cubic perovskite ZrBaO₃, under +1.5% shear between [110] and [001] by SG4 (remark: without LO-TO splitting) → highest Γ-point phonon frequency 509 1/cm; vs measured: unstrained ZrBaO3 (cubic perovskite, Pm-3m): highest zone-centre phonon = 516 cm⁻¹ (single crystal, infrared reflectivity with Kramers-Kronig analysis)
monoclinic ZnNaRbO₂ (space group C2/c, no. 15) by HSE06 (remark: without LO-TO splitting) → highest Γ-point phonon frequency 528 1/cm
MgY2ScP (space group P4/mmm) by HSE06 (remark: without LO-TO splitting) → highest Γ-point phonon frequency 458 1/cm
monoclinic Ga₂Ag₂Se₃Te (space group C2, no. 5) by PBEsol (remark: without LO-TO splitting) → highest Γ-point phonon frequency 232 1/cm
trigonal Nb₂TaMoC₂ (space group P3m1, no. 156) by PBEsol (remark: without LO-TO splitting) → highest Γ-point phonon frequency 655 1/cm
monoclinic Co₃FeCa₂Si₂P₂ (space group C2, no. 5), (001) in-plane biaxial strain of +2.4% by r2SCAN (remark: without LO-TO splitting) → highest Γ-point phonon frequency 401 1/cm
Ta2W2Al (space group I4/mmm) by r2SCAN (remark: without LO-TO splitting) → highest Γ-point phonon frequency 321 1/cm
rhombohedral Zn₃Hg₂S₂Se₃ (space group R3m, no. 160) by r2SCAN (remark: without LO-TO splitting) → highest Γ-point phonon frequency 316 1/cm
NiAs-type IrSb by PBEsol (remark: without LO-TO splitting) → highest Γ-point phonon frequency 182 1/cm
AgCu (space group Pm-3m), on the lattice of PdCu by PBEsol (remark: without LO-TO splitting) → highest Γ-point phonon frequency 236 1/cm
KIrS2 (space group P-3m1) by optB88-vdW (remark: without LO-TO splitting) → highest Γ-point phonon frequency 338 1/cm
Sn2MoS3Te3 (space group P3m1) by r2SCAN+rVV10 (remark: without LO-TO splitting) → highest Γ-point phonon frequency 336 1/cm
orthorhombic ZrGeO₄ (space group Cmmm, no. 65) by PBEsol (remark: without LO-TO splitting) → highest Γ-point phonon frequency 781 1/cm; vs measured: ZrGeO4 (I41/a): highest zone-centre phonon = 802 cm⁻¹ (powder, Raman spectroscopy)
Te3SeO8 (space group C2) by PET-MAD-S 1.6 (machine-learned potential) (remark: without LO-TO splitting) → highest Γ-point phonon frequency 814 1/cm
cubic AlSrF₆ (space group Fm-3m, no. 225), (001) in-plane biaxial strain of +3.6% by PET-MAD-S 1.6 (machine-learned potential) (remark: without LO-TO splitting) → highest Γ-point phonon frequency 613 1/cm
trigonal Mo₂NbSe₂Te₄ (space group P3m1, no. 156), ε_biax = -4.5% in the (0001) plane, all other strains zero by rVV10 (remark: without LO-TO splitting) → highest Γ-point phonon frequency 300 1/cm
tetragonal GaAl₂CuLa (space group I4mm, no. 107), (001) in-plane biaxial strain of +3% by HSE06 (remark: without LO-TO splitting) → highest Γ-point phonon frequency 276 1/cm
AlGaSnI6 (space group R3), +0.5% uniaxial strain along [1-100] by HSE06+D3(BJ) (remark: without LO-TO splitting) → highest Γ-point phonon frequency 385 1/cm
cubic Co₄CuTa (space group F-43m, no. 216) by HSE06 (remark: doubtful: the run may have ended in a false, metastable or unconverged electronic or spin state; without LO-TO splitting) → highest Γ-point phonon frequency 384 1/cm
TaAgAl (space group Imma) by MACE-MPA-0 (machine-learned potential) (remark: without LO-TO splitting) → highest Γ-point phonon frequency 409 1/cm
hexagonal SnZr₃ (space group P6₃/mmc, no. 194) by HSE06 (remark: without LO-TO splitting) → highest Γ-point phonon frequency 210 1/cm
MgCd6Se6Te (space group R3m) by PBEsol (remark: without LO-TO splitting) → highest Γ-point phonon frequency 311 1/cm
orthorhombic Al₅NbTi₂ (space group Pmmm, no. 47) by PET-OMAD-S (machine-learned potential) (remark: without LO-TO splitting) → highest Γ-point phonon frequency 354 1/cm
Fe2Si (space group P-3m1), -0.5% biaxial strain in the (0001) plane by PBEsol (remark: without LO-TO splitting) → highest Γ-point phonon frequency 381 1/cm
hexagonal SnHgSr (space group P6₃mc, no. 186), uniaxial strain ε = +1% along [0001] by PBEsol (remark: without LO-TO splitting) → highest Γ-point phonon frequency 137 1/cm
tetragonal Y₂MgGeN₄ (space group I-42m, no. 121) by PET-OMat-S (machine-learned potential) (remark: without LO-TO splitting) → highest Γ-point phonon frequency 634 1/cm
monoclinic AlCd₄Ir₄B (space group C2/m, no. 12) by PET-OMAD-S (machine-learned potential) (remark: without LO-TO splitting) → highest Γ-point phonon frequency 689 1/cm
L12 Pd₃Au by PBEsol (remark: without LO-TO splitting) → highest Γ-point phonon frequency 211 1/cm
tetragonal Ca₃BeO₄ (space group I-42m, no. 121) by PBEsol (remark: without LO-TO splitting) → highest Γ-point phonon frequency 595 1/cm
orthorhombic SnNbTi₂ (space group Ama2, no. 40) by PBEsol (remark: without LO-TO splitting) → highest Γ-point phonon frequency 290 1/cm
Ti2Sn (space group P63/mmc), at 12 GPa by r2SCAN (remark: without LO-TO splitting) → highest Γ-point phonon frequency 324 1/cm
CdZn5S4Te2 (space group P3m1) by PBEsol (remark: without LO-TO splitting) → highest Γ-point phonon frequency 329 1/cm